Computed values

When CsK2Fe3(P2O7)2Cl (P-1) is calculated with HSE06 hybrid DFT, the sizes of the largest moments within atomic spheres (Fe) is 3.47 μB.
When Co2(AsO4)Cl (P21/m) is calculated with HSE06 hybrid DFT, the sizes of the largest moments within atomic spheres (Co) is 2.61 μB.
When Tl2HgMnCl6 (C2/m) is calculated with HSE06 hybrid DFT, the sizes of the largest moments within atomic spheres (Mn) is 4.45 μB.
When Li5NiOF5 (P4/mmm) is calculated with HSE06 hybrid DFT, the sizes of the largest moments within atomic spheres (Ni) is 1.69 μB.
When BaAg2AlF8 (P-1) is calculated with HSE06 hybrid DFT, the sizes of the largest moments within atomic spheres (Ag) is 0.30 μB and the sizes of the largest moments within atomic spheres (F) is 0.16 μB.
We ran HSE06 hybrid DFT on C4H16Cl4CuN6 (C2/c) and found that its sizes of the largest moments within atomic spheres (Cu) is 0.65 μB.
We ran HSE06 hybrid DFT on Sr2AgMoO6 (P21/c) and found that its sizes of the largest moments within atomic spheres (Ag) is 0.47 μB and its sizes of the largest moments within atomic spheres (O) is 0.11 μB.
We ran HSE06 hybrid DFT on NiFePa2O8 (I-4) and found that its sizes of the largest moments within atomic spheres (Fe) is 3.90 μB, its sizes of the largest moments within atomic spheres (Ni) is 2.06 μB and its sizes of the largest moments within atomic spheres (O) is 0.14 μB.
We ran HSE06 hybrid DFT on BiRuO5 (P1) and found that its sizes of the largest moments within atomic spheres (Ru) is 0.51 μB and its sizes of the largest moments within atomic spheres (O) is 0.13 μB.
When BiUTiO6 (P-31c) is calculated with HSE06 hybrid DFT, the sizes of the largest moments within atomic spheres (U) is 0.88 μB.
We ran HSE06 hybrid DFT on RbHfH2Cl8 (P-1) and found that its sizes of the largest moments within atomic spheres (Cl) is 0.38 μB.
When manganese aluminate spinel is calculated with HSE06 hybrid DFT, the sizes of the largest moments within atomic spheres (Mn) is 4.02 μB. Experiment gives MnAl2O4 (Fd-3m) an ordered moment of 3.3 μB (spinel, for Mn, neutron diffraction).
When Ac2NiMnO6 (C2/m) is calculated with HSE06 hybrid DFT, the sizes of the largest moments within atomic spheres (Mn) is 2.74 μB and the sizes of the largest moments within atomic spheres (Ni) is 1.66 μB.
When Na3Cr3TiO8 (R-3m) is calculated with HSE06 hybrid DFT, the sizes of the largest moments within atomic spheres (Cr) is 2.47 μB.
When SrZn2F7 (Cmmm) is calculated with HSE06 hybrid DFT, the sizes of the largest moments within atomic spheres (F) is 0.27 μB and the sizes of the largest moments within atomic spheres (Zn) is 0.12 μB.
We ran HSE06 hybrid DFT on In3CrCl6 (R-3c) and found that its sizes of the largest moments within atomic spheres (Cr) is 2.79 μB.
We ran HSE06 hybrid DFT on Ba2CuPuO6 (I4/m) and found that its sizes of the largest moments within atomic spheres (Cu) is 0.72 μB and its sizes of the largest moments within atomic spheres (Pu) is 0.14 μB.
When Li5Ni4MnO10 (P-1) is calculated with HSE06 hybrid DFT, the sizes of the largest moments within atomic spheres (Mn) is 2.66 μB, the sizes of the largest moments within atomic spheres (Ni) is 1.69 μB and the sizes of the largest moments within atomic spheres (O) is 0.15 μB.
When Rb2VO(P2O7) (Pnma) is calculated with HSE06 hybrid DFT, the sizes of the largest moments within atomic spheres (V) is 0.70 μB.
When KCu2MoCl8 (P-1) is calculated with HSE06 hybrid DFT, the sizes of the largest moments within atomic spheres (Mo) is 1.37 μB and the sizes of the largest moments within atomic spheres (Cu) is 0.35 μB.
We ran HSE06 hybrid DFT on La3WO7 (P21/m) and found that its sizes of the largest moments within atomic spheres (W) is 0.38 μB.
When FeVO4 (iron vanadate) (Imma) is calculated with HSE06 hybrid DFT, the sizes of the largest moments within atomic spheres (Fe) is 4.04 μB. As measured, FeVO4 (P-1) has an ordered moment of 4.51 μB (for Fe, the largest of three sites, along the ellipse's major axis, at 2 K, by neutron diffraction).
We ran HSE06 hybrid DFT on AgRhIrO6 (P-31c) and found that its sizes of the largest moments within atomic spheres (Ir) is 0.76 μB, its sizes of the largest moments within atomic spheres (Rh) is 0.59 μB and its sizes of the largest moments within atomic spheres (O) is 0.35 μB.
When FrGdW2O8 (C2/c) is calculated with HSE06 hybrid DFT, the sizes of the largest moments within atomic spheres (Gd) is 6.89 μB.
When TlBa2PrCu2O7 (P4/mmm) is calculated with HSE06 hybrid DFT (remark: 4f moments left out), the sizes of the largest moments within atomic spheres (Cu) is 0.67 μB.
When beta-MnTe2O5 is calculated with HSE06 hybrid DFT, the sizes of the largest moments within atomic spheres (Mn) is 4.26 μB.
We ran HSE06 hybrid DFT on Bi2CoTiO6 (P21/c) and found that its sizes of the largest moments within atomic spheres (Co) is 2.63 μB.
When GaMo4S8 (R3m) is calculated with HSE06 hybrid DFT, the sizes of the largest moments within atomic spheres (Mo) is 0.18 μB.
When Cu5O2(SeO3)2Cl2 (P21/c) is calculated with HSE06 hybrid DFT, the sizes of the largest moments within atomic spheres (Cu) is 0.73 μB and the sizes of the largest moments within atomic spheres (O) is 0.20 μB.
When Na4NiRhO6 (C2) is calculated with HSE06 hybrid DFT, the sizes of the largest moments within atomic spheres (Ni) is 1.07 μB, the sizes of the largest moments within atomic spheres (Rh) is 0.98 μB and the sizes of the largest moments within atomic spheres (O) is 0.21 μB.
We ran HSE06 hybrid DFT on Sr2NiTeO6 (P21/c) and found that its sizes of the largest moments within atomic spheres (Ni) is 1.73 μB.
We ran HSE06 hybrid DFT on KFeGe2O6 (C2/c) and found that its sizes of the largest moments within atomic spheres (Fe) is 4.04 μB and its sizes of the largest moments within atomic spheres (O) is 0.10 μB.